Zn4BeS5 (space group R3m, #160), Ga-for-Zn substitution (GaZn) (site 1 of 4), substitution level 1/12 by HISS → calculated largest spacing between adjacent energy levels near the Fermi level 2.695 eV, calculated HOMO-LUMO energy gap ΔE_HL 0.676 eV, cell spin magnetic moment 1 μ_B, largest local magnetic moment (spin contribution) 0.271 μ_B
Mg6SiO8 (space group Fm-3m), Au substituting for Mg, 1 in 12 by PBE0 (remark: doubtful: the run may have ended in a false, metastable or unconverged electronic or spin state) → calculated largest spacing between adjacent energy levels near the Fermi level 2.142 eV, calculated HOMO-LUMO energy gap ΔE_HL 0.000 eV, cell spin magnetic moment 0.000 μ_B, largest local magnetic moment (spin contribution) 0.000 μ_B
Tl2Cu2SnSe4 (space group Fmm2) by HISS+SOC → calculated largest spacing between adjacent energy levels near the Fermi level 0.939 eV, calculated HOMO-LUMO energy gap ΔE_HL 0.939 eV
BN (space group F-43m), In substituting for B, 1 in 27 by HSE06 → calculated largest spacing between adjacent energy levels near the Fermi level 5.339 eV, calculated HOMO-LUMO energy gap ΔE_HL 5.339 eV [measured: undoped BN (cubic, F-43m): band gap = 6.1 eV]
VCl3 (space group P-31m, #162), neutral missing Cl atom (Va_Cl), supercell size: 24 atoms by r2SCAN → calculated largest spacing between adjacent energy levels near the Fermi level 0.458 eV, calculated HOMO-LUMO energy gap ΔE_HL 0.000 eV [measured: VCl3 (R-3): band gap = 2.08 eV (film, 1 layer, 4.3 K, scanning tunnelling spectroscopy)]
ordered SrZr0.5Ti0.5O3 (space group C2/m, #12) by HSE06 → calculated largest spacing between adjacent energy levels near the Fermi level 4.176 eV, calculated HOMO-LUMO energy gap ΔE_HL 4.176 eV
ordered Ga0.5Al0.5Sb (space group C222, #21) by DD-r2SCANH → calculated largest spacing between adjacent energy levels near the Fermi level 1.296 eV, calculated HOMO-LUMO energy gap ΔE_HL 1.296 eV
Al2GaIn4As7 (space group P1, #1), neutral missing Al atom (VAl) (site 1 of 2), supercell size: 28 atoms by HSE06 → calculated largest spacing between adjacent energy levels near the Fermi level 0.700 eV, calculated HOMO-LUMO energy gap ΔE_HL 0.000 eV
CsGdTe4 (space group P4/nbm) by r2SCAN → calculated largest spacing between adjacent energy levels near the Fermi level 0.361 eV, calculated HOMO-LUMO energy gap ΔE_HL 0.361 eV
KHTe (space group P1, #1), Se-for-Te substitution (SeTe) (3-fold site), x_Se = 16.7% by HSE06 → calculated largest spacing between adjacent energy levels near the Fermi level 1.047 eV, calculated HOMO-LUMO energy gap ΔE_HL 1.047 eV
SrRaBr4 (space group R-3m, #166) by ωB97X → calculated largest spacing between adjacent energy levels near the Fermi level 9.294 eV, calculated HOMO-LUMO energy gap ΔE_HL 9.294 eV
CdInGaO4 (space group Cm), Cu substituting for Cd, 1 in 4 by HSE06 → calculated largest spacing between adjacent energy levels near the Fermi level 2.009 eV, calculated HOMO-LUMO energy gap ΔE_HL 2.009 eV, cell spin magnetic moment 1 μ_B, largest local magnetic moment (spin contribution) 0.763 μ_B
ordered Mg0.4Cd0.2Zn0.4O (space group Imm2, #44) by DD-r2SCANH → calculated largest spacing between adjacent energy levels near the Fermi level 3.667 eV, calculated HOMO-LUMO energy gap ΔE_HL 3.667 eV
ordered GaTe0.375Se0.125S0.5 (space group P1, #1), neutral S-on-Te antisite defect (STe) (site 3 of 3), supercell size: 32 atoms by rVV10 → calculated largest spacing between adjacent energy levels near the Fermi level 0.435 eV, calculated HOMO-LUMO energy gap ΔE_HL 0.435 eV
ordered Ga0.5Al0.5As0.75Sb0.25 (space group Cmm2, #35) by WC → calculated largest spacing between adjacent energy levels near the Fermi level 0.476 eV, calculated HOMO-LUMO energy gap ΔE_HL 0.476 eV
Ga3Al3P5As (space group P2) by PBEsol → calculated largest spacing between adjacent energy levels near the Fermi level 1.348 eV, calculated HOMO-LUMO energy gap ΔE_HL 1.348 eV